[PBE+D3(BJ)] InBNAs [P6̄m2, hexagonal] (remark: without LO-TO splitting): highest Γ-point phonon frequency = 722 cm-1
[PET-OMat-S (machine-learned potential)] vanadium zirconium titanium nitride VZrTiN₃ [P3m1, trigonal] (remark: without LO-TO splitting): highest Γ-point phonon frequency = 565 cm-1
[MACE-MPA-0 (machine-learned potential)] CoCuAl₂ intermetallic [P2/m, monoclinic] (remark: without LO-TO splitting): highest Γ-point phonon frequency = 345 cm-1
[MACE-MPA-0 (machine-learned potential)] ZnHgSSe [R3m] (remark: without LO-TO splitting): highest Γ-point phonon frequency = 272 cm-1
[PET-OMat-S+D3(BJ) (machine-learned potential)] InOBr [Pmmn, orthorhombic], +4.5% uniaxial strain along [010], other dimensions held (remark: without LO-TO splitting): highest Γ-point phonon frequency = 525 cm-1
[GGA-PBEsol] yttrium aluminum nitride Y₄AlN₅ [I4/mmm, tetragonal] (remark: without LO-TO splitting): highest Γ-point phonon frequency = 782 cm-1
[GGA-PBEsol] Al₄PAs₂Sb [P3m1, trigonal], on the lattice of Ga4PAs2Sb (remark: without LO-TO splitting): highest Γ-point phonon frequency = 424 cm-1
[PBEsol+D3] aluminum gallium arsenide Al₂GaAs₃ [I4̄m2, tetragonal] (remark: without LO-TO splitting): highest Γ-point phonon frequency = 391 cm-1
[PET-MAD-S 1.6 (machine-learned potential)] GaIn₄P₃Sb₂ [R3m, rhombohedral] (remark: without LO-TO splitting): highest Γ-point phonon frequency = 323 cm-1
[GGA-PBEsol] AgIn intermetallic [C2/m, monoclinic], +3% biaxial strain in the (001) plane (remark: without LO-TO splitting): highest Γ-point phonon frequency = 160 cm-1
[WC] CsTlHfF6 [P3m1] (remark: without LO-TO splitting): highest Γ-point phonon frequency = 586 cm-1
[PET-OMAD-S (machine-learned potential)] bismuth arsenide BiAs [R3m, rhombohedral], on the lattice of BiSb (remark: without LO-TO splitting): highest Γ-point phonon frequency = 145 cm-1
[PBE+D3] Li₄PH [I4₁/a, tetragonal] (remark: without LO-TO splitting): highest Γ-point phonon frequency = 1005 cm-1
[GGA-PBE] zabuyelite (Li2CO3) [C2/c], -2.25% biaxial strain in the (100) plane (remark: without LO-TO splitting): highest Γ-point phonon frequency = 1460 cm-1 [experiment: unstrained Li2CO3 (C2/c): highest zone-centre phonon 1468 cm⁻¹ (powder, ATR infrared spectroscopy)]
[GGA-PBEsol] Mg2SiO4 [P-3m1], -1.5% biaxial strain in the (10-10) plane (remark: without LO-TO splitting): highest Γ-point phonon frequency = 981 cm-1 [experiment: unstrained Mg2SiO4 (Fd-3m): highest zone-centre phonon 834 cm⁻¹ (Raman)]
[DFT-LDA] ZnSiN₂ [R3m, rhombohedral] (remark: without LO-TO splitting): highest Γ-point phonon frequency = 1016 cm-1